Ba1 Ca1 O7 V2 in P2_1/c
functional: r²SCAN+U
shear modulus: 25 GPa
Young's modulus: 64 GPa

Mg3(PO4)2 in P-1
functional: HSE06
calculated least direct gap: 7.08 eV

Er1 Zn12 in I4/mmm
functional: r2SCAN
volume: 15.0 Å³ per atom
lab value: volume = 15.65 Å³/atom (diffraction)

Ca1 Co4 Cs1 P4 in P4/mmm
functional: PBEsol
shear modulus: 45 GPa
Young's modulus: 113 GPa

Pt15 Se16 V1 in Fmm2
functional: r2SCAN
formation energy: -0.39 eV per atom

K1 La1 O3 Pd1 in Immm
functional: r2SCAN
magnetic moment: 0.00 μB per atom

Rh1 Y2 Zn1 in P2_1/m, (1 0 -1) surface plane
functional: r2SCAN
work function: 3.30 eV

Ge4 Sc2 Ti3 in Pnma, (1 2 0) surface plane
functional: r2SCAN
surface energy: 1.66 J/m²

Ag8 Cd4 S16 Si3 Zr1 in I-4m2
functional: r²SCANh
formation energy: -0.66 eV per atom

Ag1 In1 Te4 Zn2 in I-4
functional: r²SCAN+rVV10
calculated band gap: 0.88 eV

Ba1 O24 P6 Ti4 in R-3, point defect Na_{Ba}
functional: the study of a defect (r²SCAN, along one configuration coordinate)
width of the defect's emission band at half its height, at 300 K: 0.77 eV
defect's Huang-Rhys factor: 14.9

Bi1 Sc1 Te3 in R3m, neutral point defect V_{Bi}, Bi-rich regime
functional: r2SCAN
formation energy: 1.73 eV

SrZnOTe in P63mc
functional: r²SCAN+rVV10
volume: 23.1 Å³ per atom

ordered Ag2Mg0.125Cd0.875SiS4 in Cm
functional: r²SCANh
magnetic moment: 0.00 μB per atom

Ag12 Al5 Ca2 in R-3m
functional: r2SCAN
magnetic moment: 0.00 μB per atom

Sr16Ge7WO32 in P1
functional: r²SCANh
density: 5.14 g/cm³
energy above competing phases: 37 meV/atom

epsilon1-copper germanide in Pmmn, (0 2 1) surface plane
functional: r2SCAN
work function: 4.60 eV
lab value: Cu3Ge (Pmmn): work function = 4.47 eV (epitaxial film on sapphire, average value, Kelvin probe force microscopy)

ThNCl in P4/nmm, (001) surface
functional: the study of adsorption in HSE06 (starting from r²SCAN+rVV10's structures)
adsorption energy of H by HSE06: 2.23 eV

Al1 C1 O1 Sc1 in P6_3mc
functional: r2SCAN
density: 3.58 g/cm³
energy above competing phases: -36 meV/atom
cohesive energy: 6.45 eV/atom

KSnTe2 in I4/mcm
functional: r²SCAN+rVV10
formation energy: -0.66 eV per atom

Er3 Ga8 Rh3 in Immm
functional: r2SCAN
volume: 17.5 Å³ per atom

Ba12 O48 Pt1 Sr4 Ti15 in Cm
functional: r²SCANh
calculated band gap with spin-orbit coupling: 3.12 eV
density: 6.06 g/cm³
energy above competing phases: 9 meV/atom

Fe1 Pd8 in I4/mmm
functional: r2SCAN
elongation of the equilibrium shape: 1.04
flatness of the equilibrium shape: 1
share of the equilibrium shape on its main form of face: 56 %
mean surface energy of the equilibrium shape: 1.646 J/m²
formation energy of a 5 nm particle: 0.089 eV per atom
sphericity of the equilibrium shape: 0.94

Cu5 Ga7 Sc1 in Imm2
functional: r2SCAN
volume: 14.3 Å³ per atom

Ba4Y2Cu7O15 (Y-247) in Cmmm, neutral point defect V_{O}
functional: r2SCAN
change of the net moment by a vacancy: 0.79 μB

Ce1 Hf1 Ni2 in Amm2
functional: r2SCAN
bulk modulus: 119 GPa

Ag1 O8 V3 in C2/m, (0 0 1) surface plane
functional: r²SCAN+rVV10
remark: about 1.4 eV more on a face of like energy
semilocal electron affinity: 5.54 eV
semilocal ionisation energy: 5.88 eV

Pt6 Ti1 Y1 in P4/mmm
functional: r2SCAN
formation energy: -1.00 eV per atom

N1 V8 in P4_2/mnm
functional: r²SCAN+rVV10
volume: 12.3 Å³ per atom

scheelite-type CaZnF4
functional: r2SCAN
magnetic moment: 0.00 μB per atom

Cu2CdSnTe2S2 in C2
functional: r2SCAN
bulk modulus: 59 GPa

B2 ScCu in Pm-3m, (2 1 1) surface plane
functional: r²SCAN+rVV10
surface energy: 1.71 J/m²